Computed values

rhombohedral lead hafnium oxide in No. 160, (0001) biaxial strain, ε = +2% by GGA-PBE → ε⊥ (normal to the (0001) plane) -1.559 %
rhombohedral cadmium dichloride in No. 166, (0001) biaxial strain, ε = -0.75% by r2SCAN+D3(BJ) (remark: without LO-TO splitting) → highest optical phonon frequency at Γ 236 cm^-1
Cu2CN2 in I4/mmm, -0.75% biaxial strain in the (100) plane by vdW-DF-cx → strain-induced change in total energy 0.240 meV/atom, average in-plane stress (tensile positive) -0.654 GPa
tetragonal niobium monophosphide in No. 109 by GGA-PBE → cell volume per atom 16.0 Å^3/atom
tetragonal ScAuGe in No. 93 by PET-OMat-S (machine-learned potential) → ΔE relative to the F-43m configuration 368.6 meV/atom
4H-SiC in P63mc, at 9 GPa by GW (G0W0@PBE) → calculated band gap Eg 3.15 eV [measured: SiC (4H, P63mc) at ambient pressure: band gap = 3.26 eV (300 K)]
Pt2HgCoO4 in P2/m by GGA-PBEsol → cell volume per atom 12.2 Å^3/atom
hafnium indium carbide MAX phase by TPSS → DOS near EF (about ±0.2 eV) 0.243 states/eV per atom
Ti2TaNbN4 in R3m, +1.6% biaxial strain in the (0001) plane by PET-OMAD-S (machine-learned potential) → cell volume per atom 10.0 Å^3/atom
CoNiSi4 in R-3m, +1% uniaxial strain along [11-20] by GGA-PBEsol → DOS near EF (about ±0.4 eV) 0.206 states/eV per atom, strain-induced change in total energy 0.878 meV/atom, stress along the uniaxial loading direction (positive for tension) 2.253 GPa
GeSe in F-43m by SCAN (remark: doubtful: it includes the strain energy of another functional's geometry) → energy relative to the rock-salt phase 273.8 meV/atom
orthorhombic NbW in No. 65 by PET-OMat-S (machine-learned potential) → formation energy -0.03 eV per atom
triclinic Al5InAs3P3 in No. 1, under uniaxial strain of +3.6% in the [100] direction, other dimensions fixed by GGA-PBEsol → mean nearest-neighbour distance 2.429 Å, shortest bond length from In to its first coordination sphere 2.549 Å, longest In bond length in the first coordination shell 2.644 Å
rhombohedral ordered Mg0.5Cd0.5Ge0.5Si0.5O3 in No. 146, +3% (0001) biaxial strain, out-of-plane dimension fixed by r²SCAN → directional harmonic mean hole mass ⟨1/mh*⟩⁻¹ 2.244 mₑ, strain-induced change in total energy 27.98 meV/atom, average in-plane stress (tensile positive) 14.45 GPa
cadmium monoxide, 2D sheet by SCAN → IP 4.42 eV
Rb4PCl in P-6m2 by GGA-PBEsol → formation energy -0.70 eV per atom
orthorhombic ordered W0.75Mo0.25SeTe in No. 25, -2% [001] uniaxial strain by PBE+D3(BJ) → calculated minimum vertical band gap 0.863 eV
orthorhombic Fe2PtNi in No. 47, +2.4% [010] uniaxial strain by EAM (force field) → cell volume per atom 11.9 Å^3/atom
hexagonal molybdenum mononitride in No. 194 by PET-OMAD-S (machine-learned potential) (remark: doubtful: it includes the strain energy of another functional's geometry) → formation energy -0.61 eV per atom [measured: MoN (phase not stated): formation enthalpy = -17 kcal/mol, or -0.369 eV/atom]
orthorhombic ordered Hg0.25Zn0.75S0.5Se0.5 in No. 38 by PBE0@PBE → calculated band gap Eg 2.58 eV
orthorhombic Pt3Ta2Se8 in No. 55 by GGA-PBEsol → a 10.85 Å, lattice constant b 15.03 Å, c-axis lattice parameter 3.555 Å, mass per unit volume 9.045 g/cm^3, mean nearest-neighbour distance 2.474 Å, shortest bond length from Pt to its first coordination sphere 2.430 Å
tetragonal ordered In0.5Sc0.5N in No. 123 by PET-MAD-S 1.6 (machine-learned potential) → Voigt–Reuss–Hill shear modulus 125.4 GPa, isotropic Young's modulus in the Voigt–Reuss–Hill (VRH) scheme 310.0 GPa, c11 391.4 GPa, c12 76.32 GPa, c13 125.5 GPa, c33 324.8 GPa
L12 ZrAl3 in Pm-3m by GGA-PBEsol → cell volume per atom 16.9 Å^3/atom [measured: ZrAl3 (I4/mmm): volume = 17.28 Å³/atom (diffraction)]
monoclinic HfTa5C6 in No. 12 by GGA-PBE → shortest bond length from Hf to its first coordination sphere 2.279 Å, longest Hf bond length in the first coordination shell 2.283 Å